Simulation summary

Calculations on K2NiF4-type Rb2ZnF4 in I4/mmm with DFT-r2SCAN yield an electron effective mass of 0.49 electron masses.
With SevenNet-0 (machine-learned potential), we obtain for BaSrLi2S2F2 in P4mm a lowest optical phonon at the zone centre (negative if imaginary) of 77.96 cm⁻¹.
Calculations on hexagonal SrNiO₃ (under biaxial strain of +2.4% in the (112̄0) plane, other dimensions fixed) with DFT-HSE06 yield a calculated smallest direct gap of 3.276 eV, an energy relative to the unstrained cell of 11.21 meV/atom and a mean in-plane stress, positive in tension of 5.965 GPa.
Calculations on Pt5Pd7 in Cm with EAM (force field) (remark: without LO-TO splitting) yield a highest zone-center phonon of 206 cm⁻¹.
With DFT-r2SCAN, we obtain for P in Pa3̄ a calculated band gap of 1.79 eV. Measurements on P (black phosphorus (orthorhombic), Cmce) find a band gap of 0.33 eV (4.4 K, scanning tunneling spectroscopy).
With SevenNet-l3i5 (machine-learned potential), we obtain for ordered FeIn₀.₂Al₀.₈ in P4/mmm a lowest optical phonon at the zone centre (negative if imaginary) of 77.21 cm⁻¹.
Calculations on C₄H₆N₂Te₂Ge in Pmmn (at p = 3 GPa) with r2SCAN+D3(BJ) yield a calculated band gap of 2.22 eV.
With DFT-r2SCAN, we obtain for Ga₇P₂As₄Sb in R3m a lattice constant a of 4.011 Å, a lattice constant c of 68.85 Å, a density of 5.045 g/cm³ and a mean distance to the nearest neighbour of 2.431 Å.